{"compound": "tetragonal HfPtAuCu", "space_group": "I4̄m2", "method": "MVS", "density of states within about 0.2 eV of the Fermi level [states/eV per atom]": 0.455, "mean Fermi velocity [10⁵ m/s]": 2.522}
{"compound": "NaBaScWO6", "space_group": "F-43m", "method": "LDA", "remark": "doubtful", "mean electron effective mass [electron masses]": 0.58}
{"compound": "BiSc2AlN4", "space_group": "Pmmm", "method": "r2SCAN", "volume [Å³ per atom]": 12}
{"compound": "D019 WCo3", "space_group": "P63/mmc", "system": "+1.5% biaxial strain in the (10-10) plane", "expt.": "unstrained WCo3 (P63/mmc): volume = 11.69 Å³/atom (diffraction)", "method": "BEEF-vdW", "volume [Å³ per atom]": 12}
{"compound": "orthorhombic NbVFe", "space_group": "Imma", "system": "on the lattice of NbMnFe", "method": "r2SCAN", "mean distance to the nearest neighbour [Å]": 2.494, "mean distance from the V site to its 6 nearest neighbours [Å]": 2.364}
{"compound": "tetragonal SrNiSnGe₂", "space_group": "I4mm", "method": "MACE-MPA-0 (machine-learned potential)", "elastic constant C44 [GPa]": 28.58, "Poisson's ratio (Hill average)": 0.312, "longitudinal speed of sound in a polycrystal [km/s]": 4.133, "transverse speed of sound in a polycrystal [km/s]": 2.160, "elastic Debye temperature [K]": 258.3}
{"compound": "PbSnSe2", "space_group": "P4/mmm", "system": "-1.6% biaxial strain in the (001) plane", "method": "r2SCAN", "volume [Å³ per atom]": 28}
{"compound": "tetragonal BaPt₂BAs", "space_group": "I4mm", "method": "r²SCAN-L", "density of states within about 0.2 eV of the Fermi level [states/eV per atom]": 0.565}
{"compound": "CsVOBrCl3", "space_group": "P1", "system": "-2% biaxial strain in the (100) plane", "method": "r²SCAN+D3(BJ)", "remark": "doubtful", "mean electronic relative permittivity": 3.358, "long-wavelength refractive index (mean over directions)": 1.832}
{"compound": "InGa5BAs7", "space_group": "R3m", "method": "PET-OMAD-S (machine-learned potential)", "remark": "without LO-TO splitting", "highest zone-center phonon frequency [cm⁻¹]": 611}
{"compound": "tetragonal Ga₂AlBSb₄", "space_group": "I4̄2m", "method": "PBEsol", "mean electron effective mass [electron masses]": 0.24}
{"compound": "cubic TaIrSi", "space_group": "F4̄3m", "method": "LDA", "remark": "without LO-TO splitting", "highest zone-center phonon frequency [cm⁻¹]": 291}
{"compound": "trigonal InSCl", "space_group": "P3m1", "method": "r²SCAN+D3(BJ)", "calculated band gap [eV]": 2.4}
{"compound": "hexagonal Sc₄SnB₂Se", "space_group": "P6̄m2", "method": "PBEsol", "volume [Å³ per atom]": 18}
{"compound": "orthorhombic Mg₆La₄LiAg", "space_group": "Fmm2", "method": "r²SCAN+SOC", "density of states within about 0.4 eV of the Fermi level [states/eV per atom]": 0.756}
{"compound": "trigonal CV₂", "space_group": "P3̄m1", "system": "+1.2% uniaxial strain along [11-20]", "method": "r2SCAN", "lowest optical phonon at the zone centre (negative if imaginary) [cm⁻¹]": 227.4}
{"compound": "rhombohedral TlSnBr₃", "space_group": "R3̄", "system": "on the lattice of TlSnCl3", "method": "optB86b-vdW", "calculated smallest direct gap [eV]": 2.511}
{"compound": "SrMgAg2Zn2", "space_group": "P-3m1", "method": "r2SCAN", "density [g/cm³]": 5.852, "mean distance to the nearest neighbour [Å]": 2.818, "lattice constant a [Å]": 4.547, "lattice constant c [Å]": 7.265, "mean distance from the Ag site to its 7 nearest neighbours [Å]": 2.782}
{"compound": "tetragonal ordered Ni₂Ge₀.₅Si₀.₅", "space_group": "P4/mmm", "method": "HSE06", "remark": "without LO-TO splitting", "highest zone-center phonon frequency [cm⁻¹]": 419}
{"compound": "tetragonal TaCu₅Al₄", "space_group": "P4/mmm", "method": "MS0", "calculated band gap [eV]": 0.0}
{"compound": "rhombohedral NaNCO", "space_group": "R3̄", "system": "on the lattice of AgNCO", "method": "r2SCAN", "calculated smallest direct gap [eV]": 5.478}
{"compound": "monoclinic Al₂SSe₂", "space_group": "Cc", "system": "-2% biaxial strain in the (010) plane", "method": "DD-r²SCANH", "calculated smallest direct gap [eV]": 4.500}
{"compound": "tetragonal Ba₂Sr₂Cd₄Si₃Ge", "space_group": "I4mm", "system": "on the lattice of Ba2Sr2Mg4Si3Ge", "method": "r2SCAN", "mean distance to the nearest neighbour [Å]": 3.013, "mean distance from the Cd site to its 4 nearest neighbours [Å]": 2.850}
{"compound": "stannite Cu₂HgSnSe₄", "expt.": "volume = 24.25 Å³/atom (diffraction)", "method": "PBEsol", "volume [Å³ per atom]": 24}